First-principles data

cubic MnAl$_{12}$ [Im$\bar{3}$, cubic] / SevenNet-l3i5 (machine-learned potential) / volume: 16.1 Å³/atom
GeSi8C [R3m] / r2SCAN / volume: 18.4 Å³/atom
orthorhombic Li$_3$NpO$_4$ [Fmmm, orthorhombic] / SevenNet-l3i5 (machine-learned potential) / volume: 10.6 Å³/atom
monoclinic ordered CuGaS$_{1.5}$Te$_{0.5}$ [C2, monoclinic] / PBEsol+D3(BJ) / volume: 19.8 Å³/atom
tetragonal CuHg$_2$AlSe$_4$ [I$\bar{4}$2m, tetragonal] / PET-OMat-S (machine-learned potential) / volume: 26.2 Å³/atom
cubic SrFe$_7$O$_{12}$ [Im$\bar{3}$, cubic] / MACE-MPA-0 (machine-learned potential) / volume: 10.9 Å³/atom
BaV2O5 [C2/m] / r2SCAN / volume: 12.1 Å³/atom
tetragonal Al$_2$SSe$_2$ [I4$_1$md, tetragonal], -2.4% axial strain in the [110] direction / SevenNet-0 (machine-learned potential) / volume: 27.8 Å³/atom
tetragonal Ru$_2$NiCuAl$_2$ [P4mm, tetragonal], -1% axial strain in the [100] direction / MACE-MPA-0 (machine-learned potential) / volume: 12.9 Å³/atom
tetragonal ordered Sn$_{0.25}$Ge$_{0.75}$ [P$\bar{4}$m2, tetragonal] / LDA / volume: 25.0 Å³/atom
cubic ordered NbW$_{0.5}$Mo$_{0.5}$ [Fm$\bar{3}$m, cubic] / MS1 / volume: 16.6 Å³/atom
cubic TaPt [Pm$\bar{3}$m, cubic] / HSE06 / volume: 16.7 Å³/atom
rhombohedral PbZnTe$_2$ [R3m, rhombohedral], -1% (0001) biaxial strain / r2SCAN+D3(BJ) / volume: 34.1 Å³/atom
cubic tetrafluorogermane [I$\bar{4}$3m, cubic] / HSE06+D3 (remark: doubtful: two programs disagree under rev-vdW-DF2) / volume: 16.4 Å³/atom; vs experimental value: volume = 16.50 Å³/atom (diffraction)
ferroelectric orthorhombic zirconium(IV) oxide / rigid-ion Morse (force field) / volume: 11.4 Å³/atom; vs experimental value: volume = 11.28 Å³/atom (diffraction)
orthorhombic Ba$_2$Pd$_3$O$_5$ [Cmmm, orthorhombic], P = 20 GPa / r2SCAN / volume: 13.6 Å³/atom
pavonite (AgBi$_3$S$_5$), -1.5% (100) biaxial strain / PBEsol / volume: 23.7 Å³/atom; vs experimental value: unstrained AgBi3S5 (C2/m): volume = 24.56 Å³/atom (293 K, diffraction)
tetragonal ordered ZnSe$_{0.5}$S$_{0.5}$ [P$\bar{4}$m2, tetragonal] / PBEsol / volume: 20.8 Å³/atom
Cu5Al6 [Immm] / HSE06 / volume: 13.9 Å³/atom
stannite copper cadmium germanium selenide / PBEsol+D3(BJ) / volume: 22.0 Å³/atom
trigonal Ti$_3$CoNi$_2$Si$_3$ [P3m1, trigonal] / MACE-MPA-0 (machine-learned potential) / volume: 14.7 Å³/atom
orthorhombic Lu$_3$AlO$_6$ [Cmc2$_1$, orthorhombic], +2.4% (100) biaxial strain / r2SCAN / volume: 12.8 Å³/atom
trigonal ordered LiTaSe$_{1.5}$S$_{0.5}$ [P3m1, trigonal] / PET-OMAD-S (machine-learned potential) / volume: 17.0 Å³/atom
tetragonal CaCrRh$_2$ [P4/mmm, tetragonal], P = 6 GPa / r2SCAN / volume: 15.7 Å³/atom